With r²SCAN, we obtain for MgVO2 [R-3m] a calculated smallest direct band-gap energy E_g,dir of 2.31 eV.

With r²SCAN, we obtain for the neutral nitrogen vacancy in cubic TmHfN2 [#227] (μ_N at the N-rich limit) an energy of formation of 4.57 eV.

Calculations on a (01-12)-oriented surface of rhombohedral AgGa(CO3)2 [#148] with r2SCAN+rVV10 yield a surface energy per unit area of 0.77 J m⁻².

Experimentally, Cu15Si4 (I-43d) has a volume of 11.99 Å³/atom (diffraction). Calculations on cubic Cu15Si4 [#220] with r²SCAN yield an atomic volume of 11.7 Å3/atom.

With DFT-LDA, we obtain for a (10-10)-oriented surface of hexagonal Rh3SnGe2 [#191] a surface energy per unit area of 1.62 J m⁻².

Calculations on hexagonal Zr5BSb3 [#193] with r²SCAN yield a net spin moment of 0.00 μB/atom.

Calculations on a (100)-oriented surface of orthorhombic YMgWO5 [#55] with r²SCAN yield an ionization potential of 4.38 eV.

With r2SCANh, we obtain for monoclinic MgCdAuI5 [#12] a net spin moment of 0.00 μB/atom.